DFT results

Compound	Space group	Functional	Remark	Computed band gap [eV]	experimental value
rhombohedral NbTeSe	R3m	DFT (r2SCAN)	-	0.00	-
NaCl-type SrO	-	G0W0 with spin-orbit coupling	-	5.60	band gap 5.8 eV
hexagonal BaSnSi3O9	P-6c2	r2SCANh	-	5.61	-
rhombohedral CsSeH	R3m	HSE06+D3	-	3.76	-
yavapaiite-type BaSn(PO4)2	-	hybrid DFT (HSE06)	-	6.02	optical gap 3.65 eV (UV absorption edge, UV-Vis absorption)
rhombohedral ZnInAsSe	R3m	G0W0 with spin-orbit coupling	-	1.04	-
cubic Sr4MgIn3	Im-3m	DFT (r2SCAN)	-	0.00	-
monoclinic Cu2Al2SeS3	C2	hybrid DFT (HSE06)	-	2.86	-
monoclinic WTeSe	C2/m	rev-vdW-DF2	-	0.00	-
trigonal LaSnSbO6	P312	G0W0 with spin-orbit coupling	-	5.66	-
ScPtAl	P-62m	DFT (r2SCAN)	-	0.00	-
rhombohedral ZnGaSbTe	R3m	HSE06+D3	-	1.46	-
TlBiP2Se6	P21/c	r2SCAN+rVV10	-	1.49	band gap 1.27 eV (powder, 295 K, diffuse reflectance)
monoclinic Ba4GaI3	P2/c	r2SCAN+rVV10	-	0.00	-
orthorhombic Pm6HgS4	Cmcm	r2SCAN+rVV10	4f levels left out	0.00	-
triclinic LuMoO4	P-1	hybrid DFT (HSE06)	-	1.96	-
hexagonal Zr2Co3Ga	P63/mmc	DFT (r2SCAN)	-	0.00	-
cubic MgZn7Te8	F-43m	DD-RSH-CAM with spin-orbit coupling	-	2.50	-
cubic La3AlO6	Ia-3	hybrid DFT (HSE06)	-	2.50	-
Bi2SbTe3	P-3m1	hybrid DFT (HSE06)	-	0.00	-
tetragonal Ba2LaAgF8	I4/mmm	DFT (r2SCAN)	-	4.01	-
Mg2ZnSe2S	Cmc21	hybrid DFT (HSE06)	-	3.54	-
orthorhombic Sc5Si2Sb2	Cmce	DFT (r2SCAN)	-	0.00	-
VSeBr	I-4m2	hybrid DFT (HSE06)	-	1.50	-